Computed values

inverse spinel MgGa2O4 (space group Imma), neutral Mg vacancy, 28-atom cell, from the pure elements; GGA-PBEsol; defect formation enthalpy ΔH_f: 8.99 eV
sodalite-type tetracalcium trialuminate; RPBE; calculated maximum gap around the Fermi energy: 4.268 eV; calculated E_gap (HOMO-LUMO): 4.268 eV
InGaS2 (space group R3m); HSE06@PBE; calculated bandgap energy: 1.63 eV
zinc-blende cadmium(II) oxide, (110) facet, film 10.6 angstroms in thickness; r²SCAN; EA: 5.23 eV
Nb2AlC MAX phase (space group P63/mmc), N substituting for C, 1 in 8; GGA-PBEsol; density of states within about 0.4 eV of the Fermi energy: 0.364 states/eV per atom
MgZnSe2 (space group R3m); SevenNet-l3i5+D3(BJ) (machine-learned potential); G_VRH: 14.54 GPa; Hill-averaged Young's modulus: 39.99 GPa; elastic constant C11: 77.64 GPa; elastic constant C12: 42.12 GPa; elastic constant C13: 38.58 GPa; elastic constant C33: 85.79 GPa
alpha-cristobalite silicon dioxide (space group P4_12_12); GGA-PBEsol; V/N: 14.8 Å³/atom; vs experiment: volume = 14.11 Å³/atom (10 K, diffraction)
Na4HF3 (space group Pm-3m); GGA-PBEsol; D_calc: 2.463 g/cm^3; mean nearest-neighbor separation: 2.329 Å; a-axis length: 4.658 Å; mean interatomic distance between fluorine and its 6 nearest neighbouring atoms: 2.329 Å; mean interatomic distance between hydrogen and its 6 nearest neighbouring atoms: 2.329 Å
VCoSi (space group F-43m), (110) facet, film 11.5 angstroms in thickness; r²SCAN (remark: doubtful: it includes the strain energy of another functional's geometry); surface energy per unit area: 2.92 J/m^2
beta-LiAsSe2, (010) facet, film 13.5 angstroms in thickness; PBE0@PBE; calculated bandgap energy: 1.73 eV; vs experiment: bulk LiAsSe2 (Cc): band gap = 1.11 eV (powder)
AlInGa4P4As2 (space group Cm), (010) surface, 11.9 Å film; r²SCAN (remark: doubtful: it includes the strain energy of another functional's geometry); surface energy per unit area: 0.86 J/m^2
TiNiAl2 (space group I4/mmm), (100) surface, 4.3 Å film; r²SCAN; density of states within about 0.2 eV of the Fermi energy: 1.038 states/eV per atom